Computed values

| formula | space group | case | theory | remark | result | experiment |
|---|---|---|---|---|---|---|
| SnF4 | I4/mmm | sheet, 2 layers | HSE06@PBE | - | EA 6.58 eV | - |
| pyrite-type silicon diphosphide | - | - | PBEsol | - | a-axis lattice constant 5.692 Å | a = 5.704 Å (cubic pyrite-type, powder X-ray diffraction) |
| (010)-oriented SrHfRu4Si4 surface | C2/m | 8.3 Å thick film | optB88-vdW | - | work function Φ 4.44 eV | - |
| (0001)-oriented beta-germanium nitride surface | P63/m | 6.2 Å thick film | HSE06 | - | calculated bandgap 2.35 eV | - |
| ordered CdSe0.8Te0.2 | I-4m2 | - | PBE | - | Debye temperature derived from elastic moduli 175.0 K | - |
| orthorhombic perovskite strontium hafnate | Pnma | - | PBEsol | - | average volume per atom 13.4 Å^3/atom | - |
| zinc-blende cadmium selenide | F-43m | neutral V_Cd center, 32-atom host supercell, Se-rich regime | PBE | doubtful | formation enthalpy 1.96 eV | - |
| TiNbRu4Al2 | P4/mmm | neutral V_Al center (site 1 of 2), supercell of 32 atoms | PBEsol | - | density of electronic states g(E) within roughly 0.4 eV on either side of the Fermi level 0.735 states/eV per atom | - |
| (100)-oriented lithium tetraselenophosphate surface | I-42m | 11.9 Å thick film | HSE06 | - | calculated bandgap 2.32 eV | - |
| (0001)-oriented alpha-quartz germanium dioxide surface | P3221 | 5.8 Å thick film | optB86b-vdW | - | ionization energy 8.29 eV | - |
| GeSiCSn | R3m | (11-20) surface, 7.4 Å film | optB86b-vdW | doubtful: the gap is so narrow that the bands may be crossed or inverted | calculated lowest direct bandgap 0.242 eV | - |
| (11-20)-oriented Si2CGe surface | R3m | 8.5 Å thick film | PBEsol | - | density of electronic states g(E) within roughly 0.2 eV on either side of the Fermi level 0.196 states/eV per atom | - |
| (001)-oriented W2MoSi6 surface | C222 | 13.3 Å thick film | AM05 | - | calculated bandgap 0.00 eV | - |
| As15Te | P1 | middle pair | PBEsol+D3(BJ) | doubtful: it includes the strain energy of another functional's geometry | defect pairing energy (negative when pairing is favourable) -0.093 eV | - |
| B2CTe | P3m1 | - | r2SCAN | doubtful: it includes the strain energy of another functional's geometry | formation energy from the elements 0.79 eV/atom | - |
| Ga2AlN3 | P3m1 | neutral V_Al center (site 1 of 2), supercell of 36 atoms | PBE | - | average outward displacement of the defect's nearest neighbors 0.293 Å; largest host-atom relaxation distance 0.304 Å | - |
| Hf2ZrS2Se4 | P3m1 | As_Se center (site 3 of 4), 1 of 16 replaced | PBE+D3(BJ) | - | energy of substitution 2.00 eV | - |
| TiTaO4 | P21/c | - | HSEsol | - | largest local spin magnetic moment μ_spin 0.666 Bohr magnetons | - |
| CdZn6O7 | C2/m | - | PBE | - | Hill shear modulus 52.08 GPa; Hill Young's modulus E_H 139.8 GPa | - |
| SnSiO4 | Cmmm | (010) surface, 12.7 Å film | r2SCAN | - | surface energy γ 1.40 J/m2 | - |
| gallium(II) sulfide | R-3m | two-dimensional structure, 3 layers thick | PBE+D3(BJ) | - | cleaving energy 0.31 J/m2 | - |
| Sb2Se2Te | R-3m | - | WC+SOC | doubtful: the gap is so narrow that the bands may be crossed or inverted | calculated bandgap 0.09 eV | - |
| nickel arsenide | - | (11-20)-cut slab, t ≈ 7 Å, outermost Ni atoms replaced with Cr | PBEsol | - | work function Φ 4.59 eV | - |
| TiVO4 | Cmmm | neutral antisite vanadium on the titanium sublattice, supercell of 24 atoms | LDA | - | density of electronic states g(E) within roughly 0.4 eV on either side of the Fermi level 0.487 states/eV per atom; spin polarisation in the vicinity of the Fermi level 64.94 %; net spin magnetisation per cell 4.907 Bohr magnetons; largest local spin magnetic moment μ_spin 0.736 Bohr magnetons | - |
| Ge13Si | R3m | - | r2SCAN | - | calculated maximum gap around the Fermi energy 0.473 eV; calculated ε(lowest unoccupied) − ε(highest occupied) 0.473 eV | - |
| (11-20)-oriented PbCdSe2 surface | R-3m | 8.3 Å thick film | PET-OMAD-S (machine-learned potential) | - | surface energy γ 0.35 J/m2 | - |
| chalcopyrite ZnGeP2 | I-42d | (110) surface, 7.8 Å film | PET-OMat-S (machine-learned potential) | - | surface energy γ 0.74 J/m2 | - |
| LaTaO4 | Cmc21 | (010) surface, 14.7 Å film | PBE | doubtful: it includes the strain energy of another functional's geometry | surface energy γ 0.77 J/m2 | - |
| (100)-oriented wurtzite-derived magnesium germanium nitride surface | - | 5.5 Å thick film | PBEsol | - | surface energy γ 1.65 J/m2 | - |
| LiTa2S4 | P-3m1 | two-dimensional structure, number of layers: 1 | PBE+D3(BJ) | - | formation energy from the elements -1.31 eV/atom | - |
| CaCu5-type lanthanum pentanickel | P6/mmm | Pd_Ni center (8-fold site), 1 of 30 replaced | PBEsol | - | density of electronic states g(E) within roughly 0.4 eV on either side of the Fermi level 1.073 states/eV per atom; spin polarisation in the vicinity of the Fermi level -27.62 %; net spin magnetisation per cell 7.616 Bohr magnetons; largest local spin magnetic moment μ_spin 0.351 Bohr magnetons | - |
| ordered Zr0.5Ti0.5N | P4/mmm | neutral V_N center (next to 4 Ti and 2 Zr), (001) biaxial strain ε = +1.5%, 32-atom cell, relative to the pure elements | r2SCAN | doubtful: it includes the strain energy of another functional's geometry | formation enthalpy 3.06 eV | - |